Calculated properties

r2SCAN predicts that Zn2SSe (space group I-42d) (biaxial ε_∥ = -0.5%, (110) plane) has a volume of 21.0 Å³/atom.
LDA predicts that Sb3AlN3As (space group Pm) (remark: doubtful: it includes the strain energy of another functional's geometry) has a formation energy of -0.13 eV atom⁻¹.
DD-RSH-CAM predicts that Na2LaTlI6 (space group R3) (at 2 GPa) has a calculated band gap E_g of 4.36 eV.
PET-OMat-S (machine-learned potential) predicts that Cd2PdY3 (space group P4/mmm) has an elastic stiffness c44 of 30.13 GPa, an isotropic Poisson ratio (VRH) of 0.330, a polycrystalline longitudinal sound velocity of 3.823 km s⁻¹, a polycrystalline shear wave velocity of 1.927 km s⁻¹ and a Debye temperature Θ_D from the average sound velocity of 220.8 K.
PBEsol gives PdAu5 (space group Cmmm) (on the lattice of NiAu5) a minimum optical phonon frequency ω_min at the Γ point (imaginary modes negative) of 86.15 cm-1.
HSE06 predicts that Mo5Ta4W3 (space group Imm2) has a calculated band gap E_g of 0.00 eV.
r2SCAN predicts that OsAs4 (space group C2221) (remark: doubtful) has a CBM effective mass of 0.59 m_0.
r2SCAN predicts that Cd5S3Te2 (space group C2) has a formation energy of -0.70 eV atom⁻¹.
PET-MAD-S 1.6 (machine-learned potential) gives chalcopyrite InAuTe2 a formation energy of -0.30 eV atom⁻¹.
r2SCAN+SOC gives Sn2Cd3ZnSr2Si2 (space group C2) (remark: doubtful: it includes the strain energy of another functional's geometry) a formation energy of -0.29 eV atom⁻¹.
PBEsol gives ZnCdMg4Se6 (space group P2/m) a formation energy of -0.97 eV atom⁻¹.
MACE-MPA-0 (machine-learned potential) predicts that Rh2Y2Mg (space group Immm) (at 6 GPa) (remark: without LO-TO splitting) has a maximum zone-center phonon frequency (no LO-TO splitting) of 329 cm-1.
MACE-MPA-0+D3(BJ) (machine-learned potential) gives tetragonal strontium carbide (space group I4/mmm) (biaxial ε_∥ = -3%, (001) plane) an energy relative to the unstrained structure of 18.85 meV/atom and a mean biaxial stress (tension positive) of -5.900 GPa.
PBEsol+D3 gives chalcopyrite copper indium telluride (biaxial ε_∥ = -0.5%, (110) plane) a calculated band gap E_g of 0.17 eV. As measured, unstrained CuInTe2 (I-42d) has a band gap of 0.96 eV.
HSE06 gives Ca5SrSe6 (space group C2/m) a calculated min. direct gap of 3.727 eV and a hole effective mass (harmonic mean over directions) of 0.410 m_0.
r2SCAN+D3(BJ)-ATM predicts that BiScCsH (space group P3m1) has a volume of 34.2 Å³/atom.
HSE06+D3(BJ) predicts that berndtite (tin disulfide) (space group P-3m1) (biaxial ε_∥ = -1.5%, (0001) plane) has a calculated min. direct gap of 2.800 eV. As measured, unstrained SnS2 (P-3m1) has a smallest direct gap of 2.88 eV (optical measurement).
HSE06 gives Cd5S3SeTe (space group Imm2) a calculated band gap E_g of 1.37 eV.
r2SCAN+D3(BJ) predicts that PtMgO3 (space group Cmcm) has a volume of 10.0 Å³/atom.
r2SCAN predicts that Al3GaAs3P (space group R3m) has a volume of 22.2 Å³/atom.
SevenNet-0+D3(BJ) (machine-learned potential) predicts that GaInS2Se (space group Cmc21) ([010] axis strained uniaxially by -1.5%) has a volume of 23.0 Å³/atom.
PET-OMat-S (machine-learned potential) predicts that YKSe2 (space group R3m) has a formation energy of -1.76 eV atom⁻¹.
r2SCAN predicts that Y4Se3OF4 (space group I4mm) (remark: doubtful: the cell and its end members may not have kept one structure) has a ΔE_mix vs. P4/nmm YOF and P4/nmm YSeF of 114.5 meV/atom.
r2SCAN predicts that Al2GaP2Sb (space group I-4m2) (biaxial ε_∥ = +3%, (001) plane) has a lattice strain perpendicular to the (001) planes of -2.838 %.